First-principles data

Within MS-B86bl, B3 Os2 in #194 is found to have a formation energy of -0.18 eV/atom.
Within DFT-r2SCAN, Cd2 Ru1 Zr6 in #189 is found to have an incompressibility of 99 GPa.
Cr1 Cu2 Se4 Si1 in #121 was studied in DFT-PBEsol, where its magnetization M equals 0.50 Bohr magnetons per atom.
C10H10Cl2HgN6O2 in #2 was studied in r2SCAN+D3(BJ) (remark: doubtful), where its harmonic mean of the directional hole effective masses equals 1.934 m₀.
O7 Sc2 Ti2 in #227 (at p = 16 GPa) was studied in DFT-HSE06, where its cell volume per atom equals 10.0 Å3/atom.
Within DFT-HSE06, YAgCuSn in F-43m (remark: doubtful) is found to have a mean Fermi velocity ⟨vF⟩ of 9.930 10⁵ m/s.
ScAl4N5 in Immm (-2.4% biaxial strain in the (001) plane) was studied in DFT-HSE06, where its calculated minimum vertical band gap equals 2.990 eV and its median of the optical transition energies equals 10.34 eV. In experiments on Sc0.20Al0.80N (wurtzite, P63mc), the band gap is 5.4 eV (film, optical absorption).
Within optB86b-vdW, Ag3 Co1 Sr4 in #166 (remark: not the ground state; doubtful: it includes the strain energy of another functional's geometry) is found to have a formation energy of -0.03 eV/atom.
Within vdW-DF2, Ag1 Au1 Ba2 In1 in #44 (remark: doubtful: it relaxed to a cell whose proportions differ from the given one's by over 8%) is found to have a formation energy of -0.66 eV/atom.
Within DFT-r2SCAN, Ca2 Rh3 Ti1 in #166 is found to have a cell volume per atom of 18.3 Å3/atom.
Co5 Ti1 in #216 was studied in DFT-PBEsol, where its unit-cell parameter a equals 6.480 Å, its density equals 8.363 g cm⁻³, its avg. NN distance rNN equals 2.416 Å, its shortest bond length from Co to its first coordination sphere equals 2.281 Å and its maximum first-shell bond length around cobalt equals 2.806 Å.
Sr6IrO in P-31m (+1.6% uniaxial strain along [0001]) was studied in HISS, where its calculated energy gap equals 0.00 eV.
Within DFT-PBEsol, Ag3 Bi1 Se4 in #121 is found to have a density of states within about 0.2 eV of the Fermi energy of 0.558 states/eV per atom.
Within DFT-PBEsol, Hf1 N5 Sc5 in #12 is found to have a density of states within about 0.4 eV of the Fermi energy of 0.280 states/eV per atom.
Mo5 Ta2 in #166 (+2% (10-10) biaxial strain, out-of-plane dimension fixed) was studied in EAM (force field), where its E_strain equals 21.10 meV per atom and its average in-plane stress (tensile positive) equals 9.983 GPa.
Within DFT-PBEsol, As3 Rb1 Zn4 in #123 (+1% (001) biaxial strain) is found to have a unit-cell parameter a of 4.176 Å, a c-axis length of 10.12 Å, a density of 5.380 g cm⁻³, an avg. NN distance rNN of 2.653 Å, a shortest bond length from As to its first coordination sphere of 2.496 Å and a maximum first-shell bond length around arsenic of 2.630 Å. As measured, unstrained As3 Rb1 Zn4 (P4/mmm) has a = 4.171, c = 10.355 Å (200 K, diffraction).
Within DFT-r2SCAN, Sc4AsSe3 in I4/mmm is found to have an incompressibility of 87 GPa.
Zn3S2Se in P63mc (at 6 GPa) was studied in evGW0@r2SCAN, where its calculated minimum vertical band gap equals 3.513 eV.
B1 Ga1 N2 in #115 was studied in TASK, where its calculated energy gap equals 4.18 eV.
Pt1 Sn1 U1 in #216 was studied in DFT (LDA), where its Debye temperature ΘD from the average sound velocity equals 207.7 K. In the lab, Pt1 Sn1 U1 (F-43m) shows a Debye temperature of 185 K (MgAgAs type).
Within PET-OMAD-S (machine-learned potential), Ag1 Au1 Ta2 in #51 is found to have a cell volume per atom of 17.2 Å3/atom.
Al1 Co1 Pt1 Ta1 in #216 was studied in r2SCAN-L, where its magnetization M equals 0.38 Bohr magnetons per atom.
Within DFT-HSE06, Y2ScGaN4 in Cmmm is found to have a calculated minimum vertical band gap of 1.679 eV.
Mg1 S5 Sr4 in #139 was studied in DFT-r2SCAN, where its cell volume per atom equals 25.9 Å3/atom.